According to EAM (force field), Co3Ni3Cu2 (Pmm2) (+2% biaxial strain in the (100) plane, other dimensions held) has an elastic strain energy of 9.730 meV per atom and an average of the two in-plane principal stresses (tension taken as positive) of 6.494 GPa.

At the DFT (r2SCAN) level, AlB3N4 (P-4m2) (under biaxial strain of +3% in the (110) plane) shows a calculated bandgap of 3.45 eV.

According to PBE+SOC, a sheet of Bi2Se4Sr has an EA of 5.21 eV.

At the PBE+U level, Co6O16SSr4 (Fmm2) shows an average volume per atom of 16.1 A^3/atom.

At the DFT (PBE) level, NiCu (Pm-3m) shows an average volume per atom of 11.5 A^3/atom.

At the DFT (PBEsol) level, CdI3K (Pm-3m) (under 6 GPa pressure) (remark: without LO-TO splitting) shows a highest phonon wavenumber at q = 0 (without LO–TO splitting) of 194 cm-1.

According to GFN1-xTB (tight binding), Ni3PdSi4 (Pm) (remark: doubtful: it relaxed to a cell whose proportions differ from the given one's by over 8%) has an average volume per atom of 14.4 A^3/atom.

At the PET-OMat-S (machine-learned potential) level, Co2Ni (I4/mcm) shows a ΔEf of 0.23 eV per atom.

At the DFT (PBEsol) level, Ga5P2As2Sb (Cm) (-4.5% biaxial strain in the (001) plane, other dimensions held) shows an electron effective mass m* of 0.34 m0.

At the DFT (PBEsol) level, AlTaO4 (Cmmm) (at 3 GPa) shows an average volume per atom of 10.2 A^3/atom. As measured, AlTaO4 (C2/m) at ambient pressure has a volume of 11.73 Å³/atom (diffraction).

According to DFT (r2SCAN), HfNbN2 (C2/m) (C2/m order) has a ΔEf of -1.63 eV per atom.

According to DFT (PBEsol), Au2CuSn3 (P6_3/mmc) ((0001) biaxial strain, ε∥ = -2.25%, ε⊥ = 0) has an electronic density of states near the Fermi level (within about 0.4 eV) of 0.327 states/eV per atom, an elastic strain energy of 15.26 meV per atom and an average of the two in-plane principal stresses (tension taken as positive) of -5.249 GPa.

According to DFT (PBE), Al5GaP6 (P3m1) (keeping the GaAl5As6 lattice) has a lowest zone-centre optic mode frequency (negative when imaginary) of 59.42 cm-1, a mean high-frequency relative permittivity of 9.151 and a static refractive index n(0) averaged over directions of 3.025.

According to MACE-MPA-0 (machine-learned potential), AuIn4Ni7 (P2/m) has an average volume per atom of 14.5 A^3/atom.

At the DFT (PBE) level, ordered Zr0.5Ti0.5Te2 (P-3m1) shows an electronic density of states near the Fermi level (within about 0.2 eV) of 0.403 states/eV per atom.

According to PET-OMat-S (machine-learned potential), AgCoMg2 (P4/mmm) (remark: without LO-TO splitting) has a highest phonon wavenumber at q = 0 (without LO–TO splitting) of 309 cm-1.

At the MACE-MPA-0 (machine-learned potential) level, ε-iron monosilicide (under 2 GPa pressure) shows a lowest zone-centre optic mode frequency (negative when imaginary) of 184.2 cm-1.

At the PET-OMAD-S (machine-learned potential) level, ordered Mg0.5Cd0.5Se (P3m1) shows an average volume per atom of 27.2 A^3/atom.

According to WC, Ni2AgSn (Fm-3m) (+1.5% uniaxial strain along [111]) has an electronic density of states near the Fermi level (within about 0.2 eV) of 0.551 states/eV per atom and a ⟨vF⟩ of 6.288 10⁵ m/s.

At the DFT (PBE) level, FeMnNi2 (Pmmm) shows a total magnetic moment per atom of 0.00 μB per atom.

At the DFT (PBE) level, ScInN2 (P-1) (remark: doubtful) shows a mh* (harmonic average over directions) of 0.651 m0.

According to GFN1-xTB (tight binding), CGeSi2 (Pm) (under 1.5 GPa pressure) has a calculated bandgap of 0.00 eV.

At the PET-OMat-S (machine-learned potential) level, Cl12Cs4GeZr (R-3m) shows a bulk modulus K of 9 GPa.

According to DFT (PBE), InN4Sc2Y (P4mm) (under 2.5 GPa pressure) has an electron effective mass m* of 0.27 m0.